DFT (PBE) run on NaAsS₂ (space group P2₁/c) finished: lattice constant a = 5.981 Å, lattice constant b = 11.742 Å, lattice constant c = 5.642 Å, cell angle β = 88.90 degrees
revTPSS run on tetragonal pentamolybdenum trisilicide (space group I4/mcm) finished: net magnetic moment = 0.00 μB per atom
HSEsol run on chalcopyrite cadmium silicon diphosphide (remark: the highest of several in any direction) finished: LO phonon at Γ = 522 cm⁻¹
DFT-LDA run on hauerite (MnS2) (space group Pa-3) finished: isotropic shear modulus = 108 GPa, isotropic Young's modulus = 268 GPa, isotropic Poisson's ratio = 0.247, elastic constant C11 = 403 GPa, elastic constant C12 = 62.9 GPa, elastic constant C13 = 62.9 GPa
HSE06 hybrid DFT run on alpha-tetraphosphorus trisulfide (remark: it relaxed far from the starting structure) finished: calculated band gap = 3.79 eV
r2SCAN meta-GGA run on chalcopyrite silver indium ditelluride finished: volume = 34.1 Å³ per atom [lab value: volume = 33.02 Å³/atom (diffraction)]
r²SCANh run on KPb2Cl5 (space group P21/c) (remark: it relaxed far from the starting structure) finished: bulk modulus = 24 GPa
SCAN run on Heusler Pd2HfAl (space group Fm-3m) finished: volume = 15.9 Å³ per atom
r²SCAN0 run on Cr₅Ge₃ (space group I4/mcm) (remark: in its own antiferromagnetic order) finished: net magnetic moment = 0.00 μB per atom
OFR2 run on beta-MnS (space group F-43m) finished: spin moment of Mn = 3.87 μB [lab value: ordered moment = 5 μB (β, zinc blende, for Mn)]
LAK run on orpiment (arsenious sulfide) (space group P2₁/c) finished: lattice constant a = 4.655 Å, lattice constant b = 10.142 Å, lattice constant c = 12.303 Å, cell angle β = 111.97 degrees [lab value: a = 4.22, b = 9.57, c = 11.46 Å (monoclinic layered orpiment, powder XRD, on the paper's own axes)]
DFT (PBEsol) run on BaEr₂CuO₅ (Er-211) (space group Pnma) (remark: 4f moments left out) finished: spin moment of Cu = 0.53 μB
rev-vdW-DF2 run on CsMnBr₃ (caesium manganese bromide) (space group P6₃/mmc) finished: lattice constant a = 7.570 Å, lattice constant c = 6.366 Å [lab value: a = 7.618 Å (CsNiCl3 type)]
RPBE run on monoclinic Cu2GeS3 (space group Cc) finished: formation energy = -0.27 eV per atom [lab value: formation enthalpy = -213.7 kJ/mol (298 K, EMF)]
BEEF-vdW run on YNiGe₃ (space group Cmmm) finished: lattice constant a = 4.136 Å, lattice constant b = 21.817 Å, lattice constant c = 4.116 Å [lab value: a = 4.054, b = 21.52, c = 4.062 Å (orthorhombic SmNiGe3-type, 300 K, Cmmm setting, powder x-ray diffraction with Si reference, on the paper's own axes)]
optB88-vdW run on fcc aluminium finished: bulk modulus = 70 GPa [lab value: bulk modulus = 70 GPa (approximate)]
r²SCAN, harmonic run on AlB2-type magnesium diboride (remark: the same as without the splitting, since it is a metal in r²SCAN) finished: highest phonon at Γ with LO-TO splitting = 709 cm⁻¹
r²SCAN-L run on CuN₃ (cuprous azide) (space group I4₁/a) finished: volume = 13.4 Å³ per atom
optB86b-vdW run on Cs2HgCl4 (space group Pnma) finished: lattice constant a = 9.894 Å, lattice constant b = 7.459 Å, lattice constant c = 13.152 Å [lab value: a = 9.82, b = 7.607, c = 13.422 Å (orthorhombic, 300 K, powder XRD, on the paper's own axes)]
revPBE+D3 run on Fe₃Si (triiron silicide) (space group Fm-3m) finished: volume = 10.6 Å³ per atom [lab value: volume = 11.24 Å³/atom (diffraction)]
AM05 run on filled skutterudite LaRu₄P₁₂ finished: net magnetic moment = 0.00 μB per atom
BLYP run on HgSO₄ (mercury(II) sulfate) (space group Pmn2₁) finished: volume = 15.5 Å³ per atom [lab value: volume = 12.59 Å³/atom (diffraction)]
optB86b-vdW run on AuCu3-type YPt₃ finished: formation energy = -1.03 eV per atom [lab value: formation enthalpy = -347.6 kJ/mol (direct synthesis calorimetry)]
DD-r²SCANH run on sperrylite (platinum diarsenide), at the r²SCAN equilibrium geometry finished: calculated least direct gap = 1.27 eV
HSE06+D3 run on LiSn₂As₂ (space group R-3m) finished: lattice constant a = 3.920 Å, lattice constant c = 24.517 Å
LAK run on A15 Nb₃Au finished: formation energy = -0.09 eV per atom
rev-vdW-DF2 run on Ti4Ni2O (space group Fd-3m) finished: spin moment of Ti = 0.06 μB, spin moment of Ni = 0.05 μB
DFT (PBEsol) run on wolframite nickel tungsten oxide finished: lattice constant a = 4.528 Å, lattice constant b = 5.619 Å, lattice constant c = 4.892 Å, cell angle β = 89.88 degrees [lab value: a = 4.599, c = 4.907 Å (monoclinic wolframite, diffraction, on the paper's own axes)]
r2SCAN meta-GGA run on trigonal tellurium finished: lattice constant a = 4.552 Å, lattice constant c = 5.927 Å [lab value: a = 4.45, c = 5.88 Å (A8)]
vdW-DF2 run on orthorhombic cobalt monophosphide finished: formation energy = -0.30 eV per atom [lab value: formation enthalpy = -35 kcal/mol (298 K)]
optB86b-vdW run on cubic Laves phase LaAl2 (space group Fd-3m) finished: isotropic shear modulus = 46.5 GPa, isotropic Young's modulus = 114 GPa, isotropic Poisson's ratio = 0.228, elastic constant C11 = 144 GPa, elastic constant C12 = 33.5 GPa, elastic constant C13 = 33.5 GPa [lab value: C11 = 144 GPa]
PBE+D3 run on TaNi₃ (space group P2₁/m) finished: formation energy = -0.38 eV per atom